Computed values

crystal	space group	functional	bulk elastic modulus [GPa]	measured
Ca6PdZn5	Cmmm	r²SCAN	40	-
CrF4	No. 14	r²SCAN+U+rVV10	36	-
Ba2AgZn3Ge4	P-4m2	r²SCAN	61	-
FeC4PH12Br4	No. 216	r²SCAN+rVV10	9	-
Sr2ZnSbP	No. 36	r²SCAN+rVV10	43	-
CaCuGe2O6	No. 14	r²SCAN	110	-
CaZnPb	No. 186	r²SCAN	46	-
spinel HgCr2S4	-	r²SCAN	89	-
AlCrF6	R-3	r²SCAN+U	43	-
Sc2CuZn	No. 225	r²SCAN	89	-
La2MgPt3Ga4	No. 115	r²SCAN	108	-
La2Cu3AuAl4	No. 115	r²SCAN	91	-
Cs6K7	No. 194	r²SCAN	2	-
Y7Co6Sn23	No. 164	r²SCAN	83	-
La9CSb5O4	No. 85	r²SCAN+rVV10	67	-
SrAgSb	P-62m	r²SCAN+rVV10	52	-
ScNi4P2	P42/mnm	r²SCAN	194	-
Ca3NiIn3Sn2	No. 189	r²SCAN	54	-
Sn4GeTe5	No. 166	r²SCAN+rVV10	48	Sn0.8Ge0.2Te (alloy, Fm-3m): bulk modulus = 36.89 GPa (diamond-anvil synchrotron X-ray diffraction at room temperature)
K6U2Mo4O21	No. 2	r²SCAN	30	-
B2 GdCu	-	r²SCAN	71	-
PtSn4	No. 68	r²SCAN	71	-
Co4NiPt5	No. 123	r²SCAN	227	-
Ba2RhC2	No. 164	r²SCAN	62	-